Calculated properties

## SrRh3Ga2 [P6/mmm]
r²SCAN results
formation enthalpy: -0.70 eV/atom

## Cu2MnSn2Ti [P3m1, #156]
r²SCAN results
formation enthalpy: -0.13 eV/atom

## FeP2U2 [P63/mmc, #194]
r²SCAN results
formation enthalpy: -0.94 eV/atom

## CrKN2Na [P-1, #2]
r²SCAN results
formation enthalpy: -0.46 eV/atom

## LaMnSiN [P4/nmm]
r²SCAN results
formation enthalpy: -1.02 eV/atom

## AsLaPt [P63/mmc, #194]
r²SCANh results
formation enthalpy: -1.55 eV/atom

## CdPrSb2 [P4/nmm, #129]
r²SCAN+rVV10 results
formation enthalpy: -0.71 eV/atom

## Cu3S2 [F-43m, #216], NSP calculation
r²SCAN results
formation enthalpy: -0.25 eV/atom

## F8MnSb [C2/m, #12]
r²SCAN+U+rVV10 results
formation enthalpy: -2.47 eV/atom

## GeHf2 [I4/mcm, #140]
r²SCAN results
formation enthalpy: -0.72 eV/atom

## Ac2AlAu [Fm-3m, #225]
r²SCAN results
formation enthalpy: -0.50 eV/atom

## FH2La [Fm-3m, #225]
r²SCAN results
formation enthalpy: -1.80 eV/atom

## HfO5W [C2/c, #15]
HSE06 results
formation enthalpy: -2.68 eV/atom

## D022 vanadium trialuminide [I4/mmm, #139]
r²SCAN results
formation enthalpy: -0.34 eV/atom
lab value: formation enthalpy -111 kJ/mol (at 298 K, by calorimetry)

## AgCsH2 [C2/c, #15]
r²SCAN results
formation enthalpy: -0.13 eV/atom

## B7Li8 [P-6m2, #187]
PBE results
formation enthalpy: -0.20 eV/atom